| crystal | space group | system | functional | remark | magnetic moment [μB/atom] | experimental value |
|---|---|---|---|---|---|---|
| Co8Fe | I4/mmm | under uniaxial strain of +2% in the [100] direction | r²SCAN | - | 1.90 | - |
| IrU | P2_1/c | under uniaxial strain of +1.5% in the [010] direction | HSE | - | 1.02 | unstrained IrU (P21/c): saturation moment per atom = 0.25 μB (2 K, magnetisation along the easy axis) |
| Ni4MnCo | Pm | constrained to the CoPtNi4 lattice | GGA-PBEsol | - | 1.23 | - |
| CuCo3 | P-6m2 | (0001) in-plane biaxial strain of +1.6% | rSCAN | - | 1.32 | - |
| RbPrS2 | R-3m | - | PBEsol+U+SOC | - | 0.48 | - |
| GaCr2N | R3m | FM | WC | - | 0.00 | - |
| GaHgMn4C2 | P-6m2 | FM | WC | - | 0.97 | - |
| Al2FePd6 | Fmmm | - | OFR2 | - | 0.42 | - |
| Co3Si | Cmcm | - | HSE | doubtful: it relaxed to a cell whose proportions differ from the given one's by over 8% | 1.23 | - |
| FeSbO4 | I41md | +1.2% biaxial strain in the (001) plane | r²SCAN+rVV10 | - | 0.00 | - |
| NiZnO2 | R3m | udud magnetic order | GGA-PBEsol | - | 0.00 | - |
| WCoPt2 | I4/mmm | spins ferromagnetic | r²SCAN | - | 0.32 | - |
| PdFeS2 | P-6m2 | - | OFR2 | - | 0.30 | - |
| Co4Ag3In3Sn2 | R3m | - | r²SCAN | not the ground state; doubtful: the cell isn't fully relaxed | 0.35 | - |
| FeLaO3 | Imma | - | GGA-PBEsol | - | 0.59 | FeLaO3 (orthorhombic perovskite, Pnma): saturation moment per atom = 0.0088 μB (single crystal, in a saturating field, weak ferromagnetic moment of canted antiferromagnet, bulk) |
| Co2ReGe | Fm-3m | - | GGA-PBEsol | - | 0.69 | - |
| Co3ZrTi2 | P4/mmm | constrained to the Hf2ZrCo3 lattice | N12 | doubtful | 0.34 | - |
| AlFe2B2 | Cmmm | +3.6% [100]/[001] shear strain | r²SCAN | - | 0.60 | unstrained AlFe2B2 (Cmmm): saturation moment per atom = 0.48 μB (2 K, saturation magnetisation) |
| Ni6PtMn2 | C2/m | - | LDA (VWN) | - | 1.04 | - |
| UAsSe | P4/nmm | - | PBEsol+SOC | - | 0.57 | saturation moment per atom = 0.43 μB (4.2 K, spontaneous moment from easy-axis magnetisation) |
| D022 VPt3 | I4/mmm | -3% uniaxial strain along [001] | r²SCAN | - | 0.25 | unstrained VPt3 (I4/mmm): saturation moment per atom = 0.025 μB (4.2 K, high-field magnetization to 150 kOe) |
| CoTl2LiF6 | C2/c | - | PBE+U | - | 0.00 | - |
| Hg4CoY5 | P4/mmm | pressure: 1 GPa | HSE | - | 0.07 | - |
| VH4 | C2/c | on the lattice of SnH4 | r²SCAN+rVV10 | - | 0.20 | - |
| GdScO3 | P63/mmc | - | TPSSh | - | 1.40 | - |
| MoFe2 | P6_3/mmc | (11-20) in-plane biaxial strain of +1.5% | GGA-PBEsol | doubtful | 0.41 | - |
| CuCr2S4 | C2/m | - | GGA-PBEsol | not the ground state | 0.29 | CuCr2S4 (Fd-3m): net moment = 0.714 μB/atom |
| Ni4PtFe3 | Pmmm | - | GGA-PBEsol | - | 1.36 | - |
| NiPtFe3Mn | Pmm2 | pressure: 2.5 GPa | GAM | - | 2.17 | - |
| CsRbIrCl4Br2 | I-4m2 | +3.6% biaxial strain in the (001) plane | GGA-PBEsol | - | 0.11 | - |
| BiTi2ScO6 | I4mm | - | GGA-PBEsol | - | 0.13 | - |
| Pt5NiSb | P4/mmm | - | vdW-DF | - | 0.00 | - |